germanous oxide (GeO), aluminum on the germanium site in a sheet, 25% Al doping | HISS (remark: doubtful) | calculated largest energy gap near the Fermi level: 1.750 eV
Na$_{2}$MgH$_{4}$S$_{2}$O$_{8}$ in No. 2 | r2SCAN+rVV10 | calculated largest energy gap near the Fermi level: 5.640 eV | calculated E$_{gap}$ (HOMO-LUMO): 5.640 eV
Cu2SiS3 in Cmc21 | CAM-B3LYP | calculated largest energy gap near the Fermi level: 5.582 eV | calculated E$_{gap}$ (HOMO-LUMO): 5.582 eV [lab value: Cu2SiS3 (Cc): band gap = 2.56 eV (powder)]
SrV2O6 in C2/m, Ag substituting for Sr, 1 in 6 | DD-PBE0 (remark: doubtful) | calculated largest energy gap near the Fermi level: 2.266 eV
Cs2Sr2PAs in P4mm, Si substituting for As, 12.5% Si | LC-ωPBE | calculated largest energy gap near the Fermi level: 5.679 eV | calculated E$_{gap}$ (HOMO-LUMO): 5.679 eV | total spin magnetic moment of the cell: 1 Bohr magnetons
laurionite-type BaHOI, cesium on the barium site, 6.25% Cs doping | AM05 | calculated largest energy gap near the Fermi level: 4.167 eV | calculated E$_{gap}$ (HOMO-LUMO): 0.000 eV
scheelite hafnium germanate | BLYP | calculated largest energy gap near the Fermi level: 4.427 eV | calculated E$_{gap}$ (HOMO-LUMO): 4.427 eV
HfSnS$_{4}$, phosphorus on the sulfur site (next to 1 Hf and 2 Sn) in a sheet, 12.5% P doping | HISS | calculated largest energy gap near the Fermi level: 1.657 eV | calculated E$_{gap}$ (HOMO-LUMO): 1.657 eV | total spin magnetic moment of the cell: 1 Bohr magnetons | largest single-site spin moment (m$_{max}$): 0.535 Bohr magnetons
K2N2O5 in P1, F substituting for O (site 2 of 5), 1 in 20 | HISS | calculated largest energy gap near the Fermi level: 4.380 eV | calculated E$_{gap}$ (HOMO-LUMO): 4.380 eV | total spin magnetic moment of the cell: 1 Bohr magnetons | largest single-site spin moment (m$_{max}$): 0.314 Bohr magnetons
BeHgZn2S4 in R3m | DD-RSH-CAM | calculated largest energy gap near the Fermi level: 2.377 eV | calculated E$_{gap}$ (HOMO-LUMO): 2.377 eV
KYRuH$_{6}$ in No. 216 | MN12-SX | calculated largest energy gap near the Fermi level: 4.076 eV | calculated E$_{gap}$ (HOMO-LUMO): 4.076 eV
Li$_{3}$IrO$_{4}$ in No. 2, neutral oxygen vacancy defect (next to 2 Ir and 4 Li), cell size N$_{atoms}$ = 32 | DFT-r2SCAN | calculated largest energy gap near the Fermi level: 0.663 eV | calculated E$_{gap}$ (HOMO-LUMO): 0.562 eV
Sn2Ge3SiN8 in Imm2, C substituting for Ge (4-fold site), 1 in 6 | DFT-HSE06 | calculated largest energy gap near the Fermi level: 1.245 eV | calculated E$_{gap}$ (HOMO-LUMO): 1.245 eV
Ba2CdWO6 in I4/m, No. 87, Sr_Ba defect, 1-in-6 replacement | DD-RSH-CAM | calculated largest energy gap near the Fermi level: 5.772 eV | calculated E$_{gap}$ (HOMO-LUMO): 5.772 eV
Zn$_{2}$CdTe$_{3}$ in No. 36, neutral cadmium antisite on the zinc site, cell size N$_{atoms}$ = 36 | vdW-DF2 | calculated largest energy gap near the Fermi level: 0.794 eV | calculated E$_{gap}$ (HOMO-LUMO): 0.794 eV
Ba$_{3}$W$_{2}$O$_{9}$ in No. 166, rubidium on the barium site (site 2 of 2), site fraction 1/6 | r2SCANh | calculated largest energy gap near the Fermi level: 3.380 eV | calculated E$_{gap}$ (HOMO-LUMO): 0.000 eV | total spin magnetic moment of the cell: 1 Bohr magnetons | largest single-site spin moment (m$_{max}$): 0.296 Bohr magnetons